DFT results

## Ca2SnO4 in Pbam
HSE06 hybrid DFT results
theoretical E_g (direct): 4.609 eV
experiment: band gap = 5.05 eV

## BaB2SiSe6 in P1
optB86b-vdW results
theoretical E_g (direct): 2.408 eV

## Hf3TeSe5 in P31m
HSE12s results
theoretical E_g (direct): 1.794 eV

## ScInN2 in Pmmn
DD-RSH-CAM results
theoretical E_g (direct): 3.042 eV

## ScZn2SbO6 in R3, +3.6% uniaxial strain along [0001], other dimensions held
HSE06 hybrid DFT results
theoretical E_g (direct): 4.241 eV

## Lu2Se3 in R-3c
HSE06 hybrid DFT results
theoretical E_g (direct): 3.230 eV

## In2Al2PSbAs2 in Pm
HSE03+SOC results
theoretical E_g (direct): 0.986 eV

## MgZn5S5Se in P3m1
LAK results
theoretical E_g (direct): 2.663 eV

## Cs2Cu2Cl2IBr in Amm2, +4.5% uniaxial strain along [001], other dimensions held
GLLB-SC results
theoretical E_g (direct): 3.795 eV

## MgCdSTe in R3m, +1% biaxial strain in the (0001) plane
DD-r2SCANH results
theoretical E_g (direct): 2.118 eV

## BaAlBO3F2 in P6_3/m
rev-vdW-DF2 results
theoretical E_g (direct): 6.628 eV
experiment: BaAlBO3F2 (P-62c): optical gap = 7.52 eV (UV absorption edge)

## La2O3 in R-3c
HSE06 hybrid DFT results
theoretical E_g (direct): 5.444 eV
experiment: La2O3 (C-form, Ia-3): optical gap = 5.6 eV (film, onset of strong absorption, UV absorption edge)

## Ga5AlN2Sb4 in P3m1
HISS results
remark: doubtful
theoretical E_g (direct): 0.451 eV

## GeSi3 in Pmma, +2% uniaxial strain along [100], other dimensions held
CAM-B3LYP results
theoretical E_g (direct): 3.664 eV

## Zr2TaNb5O12 in P1
DD-RSH-CAM results
theoretical E_g (direct): 2.597 eV

## Al2GeTe in I-42d
DFT-LDA results
theoretical E_g (direct): 0.961 eV

## RbNa2TaSe4 in I-42m, at 8 GPa
HSE06 hybrid DFT results
theoretical E_g (direct): 2.686 eV

## LiBO2 in I-42d
r2SCAN+D4 results
theoretical E_g (direct): 8.200 eV
experiment: LiBO2 (P21/c): optical gap = 7.56 eV (vacuum-UV transmission cutoff)

## enargite-type Cu3PS4
DFT-LDA results
theoretical E_g (direct): 1.335 eV

## ZnPSeS2 in C2/m
DD-PBE0 results
theoretical E_g (direct): 3.241 eV

## ScTlSnBr6 in P312, -1.5% uniaxial strain along [1-100]
r2SCAN+rVV10 results
theoretical E_g (direct): 2.762 eV

## Al4PAs2Sb in P-42m, on the lattice of Ga4PAs2Sb
HISS results
theoretical E_g (direct): 1.529 eV

## In4Al3P4Sb3 in R3m
HSE06 hybrid DFT results
theoretical E_g (direct): 0.271 eV

## Ge2Bi2Te5 in R3m
rVV10 results
theoretical E_g (direct): 0.353 eV

## cubic perovskite CsMgCl3 in Pm-3m
HSE06 hybrid DFT results
theoretical E_g (direct): 5.729 eV
experiment: CsMgCl3 (P63/mmc): band gap = 8.5 eV

## wolframite-type ScNbO4, on the lattice of InNbO4
ωB97X results
theoretical E_g (direct): 10.16 eV
experiment: unstrained ScNbO4 (monoclinic wolframite-type, P2/c): band gap = 4.8 eV (powder, UV-vis diffuse reflectance)

## TiSi3C4 in Amm2, +1% biaxial strain in the (001) plane
HSE06 hybrid DFT results
theoretical E_g (direct): 2.608 eV

## TiSiO4 in I-4, +1.5% biaxial strain in the (001) plane
GW (G0W0 from HSE06) results
theoretical E_g (direct): 7.689 eV

## Cu2CdO4 in I41/amd
B3LYP+SOC results
theoretical E_g (direct): 2.951 eV

## Ga4CO4 in I-4
HISS results
theoretical E_g (direct): 4.367 eV
isotropic shear modulus μ (Hill approximation): 62.12 GPa
Young's modulus (Voigt–Reuss–Hill average): 160.3 GPa
elastic modulus C11: 175.2 GPa
elastic modulus C12: 95.65 GPa
elastic modulus C13: 105.8 GPa

## Mg2As2S4BrCl in Cm, on the lattice of Mg2Sb2S4BrCl
vdW-DF3-opt1 results
theoretical E_g (direct): 1.320 eV

## ZnO2 in Pa-3, +1% biaxial strain in the (110) plane, other dimensions held
mTASK results
theoretical E_g (direct): 4.021 eV